Calculated properties

## Mg₃AuZn₂(110) surface (space group P4/mmm), 4.7 Å film
r²SCAN results
remark: doubtful: the cells may differ in a second way, such as a distortion that only some of them made, so their differences needn't come from the stated change
work function: 3.83 eV

## 2H-gallium monosulfide, Zr_Ga, 1 in 16
HSE06+D3(BJ) results
calculated largest gap near EF: 1.384 eV
calculated gap between the highest occupied and lowest unoccupied levels: 0.000 eV
total magnetic moment per cell: 1 Bohr magnetons
largest single-site spin moment (m_max): 0.521 Bohr magnetons
lab value: undoped GaS (P63/mmc): band gap 2.5 eV

## HfTi₃P₂(100) surface (space group I4mm), 3.6 Å film
r2SCAN+SOC results
remark: doubtful: it includes the strain energy of another functional's geometry
surface energy σ: 2.10 J m⁻²

## MgTiIrPt(100) surface (space group I4̄m2), 8.3 Å film
GGA-PBEsol results
DOS within ~0.2 eV of EF: 0.731 states/eV per atom

## RbCu₂Br₃ (space group Cmcm)
r2SCAN+D3(BJ) results
calculated largest gap near EF: 2.187 eV
calculated gap between the highest occupied and lowest unoccupied levels: 2.187 eV

## Ruddlesden–Popper Sr3Ti2O7 (space group I4/mmm)
evGW0@PBEsol results
calculated largest gap near EF: 3.949 eV
calculated gap between the highest occupied and lowest unoccupied levels: 3.949 eV
lab value: band gap 3.44 eV (powder, 295 K, diffuse reflectance)

## Mn₂FeAs(110) surface (space group F4̄3m), 6.0 Å film
PBEsol+DMFT results
largest long-lived d-shell local moment in the paramagnetic state: 3.161 Bohr magnetons
largest unscreened (instantaneous) d-shell local moment: 3.403 Bohr magnetons

## beta-moly disilicide (space group P6₂22), Fe_Mo, 1 in 9
r²SCAN results
total magnetic moment per cell: 2 Bohr magnetons
largest single-site spin moment (m_max): 2.051 Bohr magnetons